## IrPtCuAl₆ (No. 99)
MACE-MPA-0 (machine-learned potential) results
atomic volume: 17.1 A^3/atom

## WV₂S₆ (No. 12)
rev-vdW-DF2 results
atomic volume: 17.5 A^3/atom

## Ru2As3P (Pm), +1.2% biaxial strain in the (001) plane
HSE06 hybrid DFT results
atomic volume: 16.2 A^3/atom

## ScIrPdB₂ (No. 119)
r²SCAN+rVV10 results
atomic volume: 12.1 A^3/atom

## Ni₂Al₃ (No. 139), [100] axis strained uniaxially by +1.2%
DFT (PBEsol) results
atomic volume: 12.5 A^3/atom

## cubic ScPb2TaO6 (Fm-3m), at 6 GPa
PET-OMAD-S (machine-learned potential) results
atomic volume: 12.9 A^3/atom

## Hf₉Pd₁₁ (No. 87)
DFT (PBEsol) results
atomic volume: 17.6 A^3/atom

## C₄H₁₀O (No. 1)
DFT-LDA results
atomic volume: 6.6 A^3/atom
measured: volume 7.99 Å³/atom (110 K, diffraction)

## C5H5FIN (P21/m), at 1.5 GPa
HSE06+D3 results
atomic volume: 12.3 A^3/atom

## RuIrCo (No. 25)
r2SCAN meta-GGA results
atomic volume: 13.1 A^3/atom

## ordered InP₀.₈₇₅As₀.₁₂₅ (No. 42)
r2SCAN meta-GGA results
atomic volume: 26.1 A^3/atom

## HfTa2W8 (C2/m)
DFT (PBEsol) results
atomic volume: 16.3 A^3/atom

## RuCu₇ (No. 225)
GFN1-xTB (tight binding) results
atomic volume: 13.9 A^3/atom

## TaSiGe (No. 151), [0001] axis strained uniaxially by -1.6%
PET-OMAD-S (machine-learned potential) results
atomic volume: 14.9 A^3/atom

## Ag₂SiSe₂S (No. 36)
HSE06 hybrid DFT results
atomic volume: 23.7 A^3/atom

## C₁₈H₁₄O₂S₂ (No. 2)
PET-MAD-S 1.6+D3(BJ) (machine-learned potential) results
atomic volume: 10.3 A^3/atom
measured: volume 10.94 Å³/atom (293 K, diffraction)